DFT results

Calculations on AlFe4Pb2V (#166) with PET-OMat-S (machine-learned potential) yield a G_VRH of 40.17 GPa, a polycrystalline Young's modulus (Hill) of 109.4 GPa, a C11 of 188.2 GPa, a C12 of 101.3 GPa, a C13 of 101.7 GPa and a C33 of 204.0 GPa.

Calculations on BaCaHP (#186) with PET-OMat-S+D3(BJ) (machine-learned potential) yield a G_VRH of 16.24 GPa, a polycrystalline Young's modulus (Hill) of 42.09 GPa, a C11 of 65.26 GPa, a C12 of 30.16 GPa, a C13 of 27.96 GPa and a C33 of 32.17 GPa.

Calculations on AgCuHgSeSiTe3 (#1) with DFT-PBEsol yield a G_VRH of 18.26 GPa, a polycrystalline Young's modulus (Hill) of 49.09 GPa, a Poisson's ratio from the Hill-averaged bulk and shear moduli of 0.344, a polycrystalline P-wave velocity of 3.432 km/s, a polycrystalline transverse sound velocity of 1.674 km/s and a Debye temperature (elastic) of 185.6 K.

Calculations on CuInTe2 (copper indium ditelluride) (#31) with PET-MAD-S 1.6 (machine-learned potential) yield a G_VRH of 16.96 GPa, a polycrystalline Young's modulus (Hill) of 45.17 GPa, a ΔE relative to I-42d of 49.38 meV per atom, a Poisson's ratio from the Hill-averaged bulk and shear moduli of 0.332, a polycrystalline P-wave velocity of 3.372 km/s and a polycrystalline transverse sound velocity of 1.691 km/s. Experiment gives CuInTe2 (I-42d) a longitudinal speed of sound of 3.516 km/s (polycrystal, 295 K, ultrasonic pulse-echo) and a transverse speed of sound of 1.853 km/s (polycrystal, 295 K, ultrasonic pulse-echo). Experiment gives CuInTe2 (chalcopyrite, I-42d) a Young's modulus of 64 GPa (ultrasound). Experiment gives CuInTe2 (I-42d) a Poisson's ratio of 0.313.

With PET-OMAD-S (machine-learned potential), we obtain for AuRhSe2 (#166) a G_VRH of 23.56 GPa, a polycrystalline Young's modulus (Hill) of 64.88 GPa, a C11 of 98.13 GPa, a C12 of 53.60 GPa, a C13 of 80.35 GPa and a C33 of 272.2 GPa.

With SevenNet-l3i5 (machine-learned potential), we obtain for AsPd5Sc (#123) a G_VRH of 47.94 GPa, a polycrystalline Young's modulus (Hill) of 129.2 GPa, a C11 of 188.6 GPa, a C12 of 108.8 GPa, a C13 of 122.4 GPa and a C33 of 194.0 GPa.

With PET-OMat-S (machine-learned potential), we obtain for V2In (I4/mmm) a G_VRH of 78.65 GPa, a polycrystalline Young's modulus (Hill) of 195.4 GPa, a C11 of 213.8 GPa, a C12 of 109.7 GPa, a C13 of 73.50 GPa and a C33 of 202.5 GPa.

Calculations on Y2Ag4Ga3Si (Amm2) with MACE-MPA-0 (machine-learned potential) yield a G_VRH of 30.92 GPa, a polycrystalline Young's modulus (Hill) of 81.60 GPa, a frequency of the highest optical mode at Γ in the computed cell of 319.3 cm-1, a mixing energy relative to YAg2Si2 and YAg2Ga2 in the I4/mmm structure of -3.769 meV per atom, a Poisson's ratio from the Hill-averaged bulk and shear moduli of 0.320 and a polycrystalline P-wave velocity of 4.046 km/s.

Calculations on 4H-carborundum (initial space group P63mc) with PET-OMAD-S (machine-learned potential) yield a G_VRH of 176.9 GPa, a polycrystalline Young's modulus (Hill) of 415.5 GPa, a C11 of 474.1 GPa, a C12 of 111.9 GPa, a C13 of 53.33 GPa and a C33 of 530.9 GPa. In the lab, it shows a Young's modulus of 440 GPa (4-layer polytype, ceramic, mixed 4H/6H, powder with 0.22 wt% O, 3.19 g/cm3), a C11 of 502 GPa (hexagonal (4H, 6H), single crystal, one value given for both 4H and 6H), a C12 of 95 GPa (hexagonal (4H, 6H), single crystal, one value given for both 4H and 6H), a C13 of 52 GPa (4H, 300 K) and a C33 of 553 GPa (4H, 300 K). In the lab, SiC (phase not stated) shows a shear modulus of 179 GPa (298 K).

With SevenNet-0 (machine-learned potential), we obtain for Al2TaTi (#65) a G_VRH of 26.58 GPa, a polycrystalline Young's modulus (Hill) of 75.23 GPa, a Poisson's ratio from the Hill-averaged bulk and shear moduli of 0.415, a polycrystalline P-wave velocity of 5.074 km/s, a polycrystalline transverse sound velocity of 1.932 km/s and a Debye temperature (elastic) of 256.4 K.

With PET-OMAD-S (machine-learned potential), we obtain for As4BeMgSn2 (#121) a G_VRH of 26.79 GPa, a polycrystalline Young's modulus (Hill) of 69.28 GPa, a C11 of 84.51 GPa, a C12 of 45.22 GPa, a C13 of 43.78 GPa and a C33 of 70.31 GPa.

With PET-OMat-S (machine-learned potential), we obtain for Ge2HfO8Pb (#10) a G_VRH of 91.72 GPa, a polycrystalline Young's modulus (Hill) of 234.3 GPa, a Poisson's ratio from the Hill-averaged bulk and shear moduli of 0.277, a polycrystalline P-wave velocity of 6.180 km/s, a polycrystalline transverse sound velocity of 3.430 km/s and a Debye temperature (elastic) of 501.1 K.

With MACE-MPA-0 (machine-learned potential), we obtain for C2In2LaN (#164) a G_VRH of 38.58 GPa, a polycrystalline Young's modulus (Hill) of 102.5 GPa, a C11 of 157.8 GPa, a C12 of 70.31 GPa, a C13 of 80.91 GPa and a C33 of 119.0 GPa.

With Stillinger-Weber (force field), we obtain for Hg3S3TeZn (#6) a G_VRH of 24.10 GPa, a polycrystalline Young's modulus (Hill) of 64.50 GPa, a Poisson's ratio from the Hill-averaged bulk and shear moduli of 0.338, a polycrystalline P-wave velocity of 3.709 km/s, a polycrystalline transverse sound velocity of 1.834 km/s and a Debye temperature (elastic) of 207.4 K.

Calculations on Al2LaPt2Zn (#164) with SevenNet-l3i5 (machine-learned potential) yield a G_VRH of 17.40 GPa, a polycrystalline Young's modulus (Hill) of 49.50 GPa, a C11 of 157.3 GPa, a C12 of 117.1 GPa, a C13 of 78.74 GPa and a C33 of 120.0 GPa.

Calculations on InPd7 (#139) with PET-MAD-S 1.6 (machine-learned potential) yield a G_VRH of 42.95 GPa, a polycrystalline Young's modulus (Hill) of 118.1 GPa, a C11 of 190.2 GPa, a C12 of 133.2 GPa, a C13 of 145.9 GPa and a C33 of 187.3 GPa.

With PET-OMat-S (machine-learned potential), we obtain for Cl6CsInNa2 (#146) a G_VRH of 5.25 GPa, a polycrystalline Young's modulus (Hill) of 14.04 GPa, a C11 of 22.49 GPa, a C12 of 10.52 GPa, a C13 of 9.28 GPa and a C33 of 25.66 GPa.

Calculations on AgCuInS4Tl (#82) with PET-OMat-S (machine-learned potential) yield a G_VRH of 18.47 GPa, a polycrystalline Young's modulus (Hill) of 49.74 GPa, a C11 of 68.17 GPa, a C12 of 48.49 GPa, a C13 of 46.51 GPa and a C33 of 67.32 GPa.

With rVV10, we obtain for Ga2Te5 (Cmc21) a G_VRH of 11.87 GPa, a polycrystalline Young's modulus (Hill) of 30.20 GPa and a Poisson's ratio from the Hill-averaged bulk and shear moduli of 0.272.

With rigid-ion Morse (force field), we obtain for O3SrZn2 (#71) a G_VRH of 59.77 GPa, a polycrystalline Young's modulus (Hill) of 154.6 GPa, a Poisson's ratio from the Hill-averaged bulk and shear moduli of 0.293, a polycrystalline P-wave velocity of 5.784 km/s, a polycrystalline transverse sound velocity of 3.129 km/s and a Debye temperature (elastic) of 453.2 K.

Calculations on GeSi4C4Sn (I-4) with DFT-PBEsol yield a G_VRH of 122.1 GPa, a polycrystalline Young's modulus (Hill) of 293.0 GPa, a C11 of 296.0 GPa, a C12 of 80.28 GPa, a C13 of 107.3 GPa and a C33 of 281.4 GPa.

Calculations on AlCaOSc2 (#123) with SevenNet-0 (machine-learned potential) yield a G_VRH of 45.05 GPa, a polycrystalline Young's modulus (Hill) of 115.3 GPa, a C11 of 145.3 GPa, a C12 of 74.14 GPa, a C13 of 49.38 GPa and a C33 of 150.9 GPa.

Calculations on Sr4PBiO (I4mm) with MACE-MPA-0+D3(BJ) (machine-learned potential) yield a G_VRH of 25.37 GPa, a polycrystalline Young's modulus (Hill) of 63.74 GPa, a C11 of 78.19 GPa, a C12 of 34.39 GPa, a C13 of 21.30 GPa and a C33 of 82.56 GPa.

With DFT-PBEsol, we obtain for Ge5SSe4 (#12) a G_VRH of 48.66 GPa, a polycrystalline Young's modulus (Hill) of 117.5 GPa, a Poisson's ratio from the Hill-averaged bulk and shear moduli of 0.208, a polycrystalline P-wave velocity of 4.844 km/s, a polycrystalline transverse sound velocity of 2.941 km/s and a Debye temperature (elastic) of 350.7 K.

With PET-MAD-S 1.6+D3(BJ) (machine-learned potential), we obtain for Ga4InN5 (#160) a G_VRH of 91.70 GPa, a polycrystalline Young's modulus (Hill) of 235.0 GPa, a C11 of 326.8 GPa, a C12 of 111.2 GPa, a C13 of 88.62 GPa and a C33 of 383.4 GPa.

With PET-OMat-S (machine-learned potential), we obtain for SnTaTi2 (#63) a G_VRH of 59.22 GPa, a polycrystalline Young's modulus (Hill) of 154.3 GPa, a Poisson's ratio from the Hill-averaged bulk and shear moduli of 0.303, a polycrystalline P-wave velocity of 4.808 km/s, a polycrystalline transverse sound velocity of 2.555 km/s and a Debye temperature (elastic) of 323.8 K.

Calculations on AlGa3CO4 (Cc) with SevenNet-0+D3(BJ) (machine-learned potential) yield a G_VRH of 43.26 GPa, a polycrystalline Young's modulus (Hill) of 115.1 GPa, a frequency of the highest optical mode at Γ in the computed cell of 811.1 cm-1, a mixing energy relative to Al4CO4 and Ga4CO4 in the Cmc21 structure of 1.792 meV per atom, a Poisson's ratio from the Hill-averaged bulk and shear moduli of 0.331 and a polycrystalline P-wave velocity of 6.344 km/s.

Calculations on Ba2LuO6P (#225) with vdW-DF2 yield a G_VRH of 84.76 GPa, a polycrystalline Young's modulus (Hill) of 211.7 GPa, a C11 of 227.3 GPa, a C12 of 97.14 GPa and a C44 of 101.2 GPa.

With MACE-MPA-0 (machine-learned potential), we obtain for Al3As6In4P (#160) a G_VRH of 25.41 GPa, a polycrystalline Young's modulus (Hill) of 67.10 GPa, a C11 of 104.2 GPa, a C12 of 45.06 GPa, a C13 of 36.52 GPa and a C33 of 116.4 GPa.

With MACE-MPA-0 (machine-learned potential), we obtain for La6Sn3O2 (I4/mmm) a G_VRH of 22.97 GPa, a polycrystalline Young's modulus (Hill) of 59.92 GPa, a C11 of 75.81 GPa, a C12 of 45.51 GPa, a C13 of 31.54 GPa and a C33 of 90.83 GPa.

Calculations on Ag2LiNbSe4 (#111) with PET-OMat-S (machine-learned potential) yield a G_VRH of 8.60 GPa, a polycrystalline Young's modulus (Hill) of 21.64 GPa, a C11 of 44.87 GPa, a C12 of 5.63 GPa, a C13 of 2.98 GPa and a C33 of 26.06 GPa.

Calculations on Ag3Au3O4 (#166) with SevenNet-l3i5 (machine-learned potential) yield a G_VRH of 8.19 GPa, a polycrystalline Young's modulus (Hill) of 23.10 GPa, a C11 of 60.71 GPa, a C12 of 37.54 GPa, a C13 of 34.12 GPa and a C33 of 52.06 GPa.